First-principles data

- orthorhombic ordered Ta1.5Nb2.5Au (space group Amm2, No. 38), external pressure of 2 GPa: r²SCAN electronic density of states near the Fermi level (within about 0.2 eV) 0.878 states/eV per atom
- tetragonal Mg2HfZr7Zn2 (space group I4mm, No. 107): r²SCAN K0 81 GPa
- orthorhombic Sr2Mg3O5 (space group Immm, No. 71): PET-OMat-S (machine-learned potential) lowest zone-center optical phonon frequency (negative if imaginary) -134.9 cm^-1
- LaScCN2O2 (space group P3m1): mBEEF average volume per atom 14.2 Å³/atom
- tetragonal Sr4Ti3O10 (space group I4/mmm, No. 139), biaxial ε∥ = -0.8%, (110) plane: GGA-PBEsol (remark: without LO-TO splitting) highest Γ-point phonon frequency 752 cm^-1
- 1T-SnSe2 (space group P-3m1), +2.25% uniaxial strain along [1-100], other dimensions held: HSE06+D3(BJ) calculated Eg^dir 1.695 eV; vs experiment: unstrained SnSe2 (CdI2 type (C6), P-3m1): smallest direct gap 1.62 eV (direct transition, optical absorption)
- monoclinic MgB2O4 (space group C2/c, No. 15): HSE06+BSE lowest direct exciton binding energy 0.821 eV, EX (lowest bright state) 8.174 eV, refractive index at 589 nm including excitonic effects 1.741; vs experiment: MgB2O4 (phase not stated): refractive index 1.605 (at 589 nm, least principal value)
- rhombohedral In2GaP3 (space group R3, No. 146): GGA-PBEsol electron band mass 0.08 m0
- tetragonal Al2Se5 (space group I4/m, No. 87): SCAN+rVV10 (remark: doubtful) directional harmonic mean hole mass ⟨1/mh*⟩⁻¹ 0.697 m0
- ZrMoSe3Te (space group P3m1), -0.5% biaxial strain in the (0001) plane: r²SCAN+rVV10 (remark: without LO-TO splitting) highest Γ-point phonon frequency 329 cm^-1
- monoclinic MgHg3S2Te2 (space group Pm, No. 6), biaxial ε∥ = -0.8%, (001) plane: GGA-PBEsol strain energy per atom 0.705 meV/atom, mean biaxial stress (tension positive) -0.485 GPa
- FePt (space group P4/nmm): GGA-PBEsol lowest zone-center optical phonon frequency (negative if imaginary) 63.41 cm^-1
- hexagonal RbBaBi (space group P63/mmc, No. 194): AM05 lowest zone-center optical phonon frequency (negative if imaginary) 51.68 cm^-1
- tetragonal MgCdZn2O4 (space group I-4m2, No. 119), biaxial ε∥ = +3%, (001) plane: TASK calculated Eg^dir 3.498 eV
- orthorhombic YHgGa2Al (space group F222, No. 22): GGA-PBEsol average volume per atom 19.6 Å³/atom
- RhPdZnAl (space group P4mm): SOGGA lowest zone-center optical phonon frequency (negative if imaginary) 131.8 cm^-1
- Sb3GaS3Se3 (space group R3): LDA average volume per atom 25.0 Å³/atom
- Cd2OS (space group P3m1), at 2 GPa: r²SCAN (remark: without LO-TO splitting) highest Γ-point phonon frequency 432 cm^-1
- tetragonal HfMnRu2 (space group P4/mmm, No. 123), in the unit cell of NbMnRu2: r²SCAN (remark: without LO-TO splitting) highest Γ-point phonon frequency 258 cm^-1
- CrHfAs2 (space group P-3m1), +1% biaxial strain in the (0001) plane: PBEsol+DMFT calculated band gap 0.00 eV
- trigonal SrGa2Ge2O8 (space group P-3, No. 147): r²SCAN (remark: doubtful) directional harmonic mean hole mass ⟨1/mh*⟩⁻¹ 5.655 m0
- L12 MnNi3: GGA-PBEsol average volume per atom 10.8 Å³/atom; vs experiment: volume 11.60 Å³/atom (diffraction)
- monoclinic MnGaP2O8 (space group C2, No. 5): GGA-PBEsol magnetization M 0.33 μB/atom
- tetragonal Ti2CuIn (space group P4/mmm, No. 123): r²SCAN+SOC electronic density of states near the Fermi level (within about 0.2 eV) 0.595 states/eV per atom, largest local magnetic moment (spin contribution) 0.869 Bohr magnetons, maximum absolute local orbital moment 0.013 Bohr magnetons